Computed values

According to PBE+U, Bi$_2$FeAlO$_6$ (C2/m, #12) has a density of states within about 0.2 eV of the Fermi level of 0.027 states/eV per atom and a spin polarisation near the Fermi level of 37.91 %.
At the SevenNet-0 (machine-learned potential) level, iron (Fm$\bar{3}$m, #225) shows a volume of 10.7 Å³/atom. As measured, it has a volume of 11.58 Å³/atom (diffraction).
At the r2SCAN meta-GGA level, NiFe (Pmm2, #25) (remark: doubtful: it includes the strain energy of another functional's geometry) shows an energy of formation of -0.05 eV/atom.
At the SevenNet-0 (machine-learned potential) level, Ba$_2$LaPO$_6$ (Fm$\bar{3}$m, #225) (remark: without LO-TO splitting) shows a top optical phonon of 738 cm-1.
At the PBE+D3(BJ) level, Ga4TeSeS2 (P3m1) (-2% biaxial strain in the (0001) plane) shows a lattice constant a of 3.700 Å, a lattice constant c of 16.00 Å, a density of 4.809 g/cm³, a mean distance to the nearest neighbour of 2.434 Å, a shortest distance from Te to its first shell of neighbours of 2.588 Å and a longest distance from Te to its first shell of neighbours of 2.588 Å.
According to GGA-PBE, lutetium tantalate (P2/c, #13) has a volume of 12.4 Å³/atom. Experimentally, LuTaO4 (P2/c) has a volume of 11.92 Å³/atom (diffraction).
According to SevenNet-l3i5 (machine-learned potential), Ba$_2$ZrMoO$_6$ (Fm$\bar{3}$m, #225) (uniaxially strained by -2.4% along [111]) has an energy relative to the unstrained cell of 4.276 meV/atom and a uniaxial stress, positive in tension of -3.839 GPa.
At the GGA-PBE level, HgZnSeTe (R3m) (-1.2% biaxial strain in the (0001) plane) shows a volume of 29.5 Å³/atom.
At the GGA-PBE level, HfNbTiO6 (Imm2) shows a volume of 10.3 Å³/atom.
According to r2SCAN+D3(BJ), W3ReS5Se3 (P3m1) has a volume of 18.8 Å³/atom.
At the PBE+D3(BJ) level, CdPTe$_3$ (C2/m, #12) ((001) biaxial strain, ε = -3%) shows a lattice constant a of 6.773 Å, a lattice constant b of 11.74 Å, a lattice constant c of 7.517 Å, a density of 6.106 g/cm³, a mean distance to the nearest neighbour of 2.519 Å and a shortest distance from Cd to its first shell of neighbours of 2.969 Å.
According to GGA-PBE, Pb$_2$BiTaS$_6$ (C2/m, #12) has a mean distance from the Ta site to its 6 nearest neighbours of 2.457 Å.
According to r2SCAN meta-GGA, RuFe$_2$Ni (P4/mmm, #123) (uniaxially strained by +3% along [001]) has a density of states within about 0.2 eV of the Fermi level of 1.064 states/eV per atom, a mean Fermi velocity of 2.373 10⁵ m/s, a spin polarisation near the Fermi level of -33.92 % and a largest spin moment on one atom of 3.105 μB.
At the LAK level, magnesium hafnate (Cmce, #64) shows a mean electron mass of 0.60 m_e.
According to DFT-LDA, W$_3$Ag (Pm$\bar{3}$m, #221) has a density of states within about 0.2 eV of the Fermi level of 0.531 states/eV per atom and a mean Fermi velocity of 6.558 10⁵ m/s.
According to GGA-PBE, Ti$_2$YAl$_3$O$_9$ (Cmmm, #65) has a density of states within about 0.4 eV of the Fermi level of 0.302 states/eV per atom, a spin polarisation near the Fermi level of 94.54 % and a largest spin moment on one atom of 0.948 μB.
According to GGA-PBE, SnSi5C6 (C2) (at 5 GPa) has a calculated smallest direct gap of 1.521 eV.
According to GGA-PBEsol, rock-salt indium nitride (Fm$\bar{3}$m, #225) (remark: without LO-TO splitting) has a top optical phonon of 274 cm-1. Experiment gives InN (F-43m) a highest zone-centre phonon of 457 cm⁻¹ (film, Raman scattering).
At the GGA-PBEsol level, BaFe$_2$NbO$_6$ (R3, #146) shows a volume of 12.1 Å³/atom.
According to GGA-PBE, Mg$_4$AuBi$_2$Sb$_3$ (Pm, #6) (under uniaxial strain of +2.4% in the [100] direction, other dimensions fixed) has a mean distance to the nearest neighbour of 2.837 Å, a shortest distance from Au to its first shell of neighbours of 2.655 Å and a longest distance from Au to its first shell of neighbours of 2.766 Å.
At the rev-vdW-DF2 level, Sn$_5$C$_4$Ge (R3m, #160) shows a volume of 18.9 Å³/atom.
According to GGA-PBEsol, TaNbP$_2$ (Imm2, #44) ((001) biaxial strain, ε = +3%) has a volume of 16.0 Å³/atom.
At the SCAN level, MnZn3 (Pm-3m) (remark: not the ground state) shows a calculated band gap of 0.00 eV.
According to HSE06 hybrid DFT, HfSiC2 (P3m1) has a calculated band gap of 1.87 eV.